Simulation summary

When BaSrHfGeO6 in Pmmm is calculated with r2SCAN+rVV10, the volume is 12.7 Å³ per atom. We ran r2SCAN+rVV10 on ZnSnSb2 in I-42d and found that its volume is 31.1 Å³ per atom. We ran DFT-r2SCAN on CsBa2Nb4N8 in I4/mmm and found that its volume is 18.1 Å³ per atom. When BaAlH5 in P21 is calculated with DFT-r2SCAN, the volume is 11.9 Å³ per atom. When MgNb2O4 in Imm2 is calculated with DFT-r2SCAN, the volume is 11.3 Å³ per atom. We ran DFT-r2SCAN on L-antimony(III) oxyfluoride in Pnma and found that its volume is 16.9 Å³ per atom. As measured, it has a volume of 16.62 Å³/atom (diffraction). When monoclinic CrSiAs in C2/m is calculated with DFT-r2SCAN, the volume is 14.2 Å³ per atom. When Ba2OsH6 in Fm-3m is calculated with r2SCAN+rVV10, the volume is 14.3 Å³ per atom. When tetragonal Sm2Zr3F16 in P422 is calculated with DFT-r2SCAN, the volume is 12.9 Å³ per atom. We ran r2SCAN+rVV10 on CsCaHCl2 in P4/mmm and found that its volume is 26.8 Å³ per atom. When cubic ZrPtGe in F-43m is calculated with DFT-r2SCAN, the volume is 19.6 Å³ per atom. Experiment gives ZrPtGe (Pnma) a volume of 16.91 Å³/atom (295 K, diffraction). We ran r2SCAN+rVV10 on rhombohedral K3BAs2 in R-3c and found that its volume is 32.3 Å³ per atom. We ran r2SCAN+rVV10 on Cs3Rb(O2)2 in C2 and found that its volume is 24.5 Å³ per atom. We ran DFT-HSE06 on zircon-type ScAsO4 in I41/amd and found that its volume is 11.5 Å³ per atom. We ran DFT-r2SCAN on monoclinic Mg4Ru3B5 in C2 and found that its volume is 12.2 Å³ per atom. We ran DFT-r2SCAN on hexagonal Ti4AlSiC2 in P-6m2 and found that its volume is 13.3 Å³ per atom. We ran DFT-r2SCAN on tetragonal Pd4Pt5In2Sn in P4/mmm and found that its volume is 16.1 Å³ per atom. We ran DFT-PBE on tetragonal SrPd2Bi2 in P4/nmm and found that its volume is 26.3 Å³ per atom. When trigonal boron oxide in P3121 is calculated with DFT-r2SCAN, the volume is 7.1 Å³ per atom. Experimentally, B2O3 (P31) has a volume of 9.05 Å³/atom (diffraction). We ran DFT-PBEsol on LaH in Fm-3m and found that its volume is 17.3 Å³ per atom. We ran r2SCAN+D4 on monoclinic LiTiN3 in C2/m and found that its volume is 9.5 Å³ per atom. When hexagonal Y2ZnN2S in P63/mmc is calculated with DFT-r2SCAN, the volume is 18.1 Å³ per atom. We ran r2SCAN+rVV10 on monoclinic Cs3Sc3Zr2S10 in Cm and found that its volume is 27.7 Å³ per atom. We ran DFT-r2SCAN on hexagonal Na2HgSn in P63/mmc and found that its volume is 27.2 Å³ per atom.